We ran r²SCAN on CrB-type YSi (Cmcm) and found that its V/N is 21.7 A^3/atom.

When rhombohedral SnBi₂Te₄ (R-3m) is calculated with optB86b-vdW, the V/N is 33.8 A^3/atom.

When monoclinic RuZr₂Si₂ (C2/m) is calculated with r²SCAN, the V/N is 16.9 A^3/atom.

We ran HSE06+D3 on rhombohedral CsSeH (R3m) and found that its V/N is 31.3 A^3/atom.

When orthorhombic AgSbTe (Pnma) is calculated with r2SCAN+rVV10, the V/N is 32.6 A^3/atom.

When orthorhombic Ti₃Mg₄O₁₀ (Pbca) is calculated with HSE, the V/N is 9.9 A^3/atom.

As measured, MgGeO3 (C2/c) has a volume of 10.88 Å³/atom (293 K, diffraction). When orthopyroxene MgGeO₃ is calculated with HSE, the V/N is 11.3 A^3/atom.

We ran r²SCAN on thortveitite-type Ca₂As₂O₇ and found that its V/N is 14.4 A^3/atom.

We ran r²SCAN on monoclinic MnNa₂GeO₄ (Pc) and found that its V/N is 13.8 A^3/atom.

Measurements on Ta2Se (P4/nmm) find a volume of 18.67 Å³/atom (diffraction). When tetragonal Ta₂Se (P4/nmm) is calculated with vdW-DF3-opt2, the V/N is 18.8 A^3/atom.

We ran r²SCAN on rhombohedral Nb₃C₂ (R-3m) and found that its V/N is 13.0 A^3/atom.

We ran r²SCAN on GdRhTe (F-43m) and found that its V/N is 23.4 A^3/atom.

When orthorhombic Nb₂CdO₆ (Pbcn) is calculated with HSE, the V/N is 12.2 A^3/atom.

Measurements on Ba2PCl (R-3m) find a volume of 35.15 Å³/atom (diffraction). When Ba2PCl (R-3m) is calculated with r²SCAN, the V/N is 35.6 A^3/atom.

When tetragonal MnMo₂B₂ (P4/mbm) is calculated with r²SCAN, the V/N is 10.7 A^3/atom.

We ran r2SCAN+rVV10 on trigonal Zn₂SrAs₂ (P-3m1) and found that its V/N is 22.1 A^3/atom.

When orthorhombic VSnO₄ (Cmmm) is calculated with r²SCAN, the V/N is 10.9 A^3/atom.

In experiments on MgKBO3 (P213), the volume is 13.30 Å³/atom (295 K, diffraction). When cubic MgKBO₃ (P2₁3) is calculated with r2SCANh, the V/N is 13.1 A^3/atom.

We ran r²SCAN on orthorhombic InY₃O₆ (Cmc2₁) and found that its V/N is 13.8 A^3/atom.

We ran r²SCAN on TiTa4 (R-3m) and found that its V/N is 17.8 A^3/atom.

We ran HSE on rhombohedral CaZrB₂O₆ (R-3) and found that its V/N is 11.4 A^3/atom.

Experimentally, VN (Fm-3m) has a volume of 8.79 Å³/atom (diffraction). When WC-type VN is calculated with r²SCAN, the V/N is 8.5 A^3/atom.

We ran r²SCAN on cubic Ni₆Pr₁₂Ge (Im-3) and found that its V/N is 26.8 A^3/atom.

When tetragonal La₄Te₇ (P-42m) is calculated with r2SCAN+rVV10, the V/N is 33.6 A^3/atom.

When orthorhombic NiSc₂Si (Amm2) is calculated with r2SCAN+rVV10, the V/N is 17.3 A^3/atom.

We ran r²SCAN on tetragonal CrGaTeO₆ (P4₂nm) and found that its V/N is 10.4 A^3/atom.

When rhombohedral Ti₂Hf₂C₃ (R-3m) is calculated with GGA-PBEsol, the V/N is 12.7 A^3/atom.

When orthorhombic Ge₂AsTe₃ (Immm) is calculated with r2SCAN+rVV10, the V/N is 25.6 A^3/atom.

When ScMo (P4/nmm) is calculated with r²SCAN, the V/N is 19.6 A^3/atom.

We ran r²SCAN on cubic AlW (Pm-3m) and found that its V/N is 15.1 A^3/atom.

In the lab, Y2Ge2O7 (P43212) shows a volume of 13.01 Å³/atom (295 K, diffraction). When tetragonal Y₂Ge₂O₇ is calculated with r2SCAN0, the V/N is 12.9 A^3/atom.

When monoclinic PtCo₅ (C2/m) is calculated with r²SCAN, the V/N is 11.7 A^3/atom.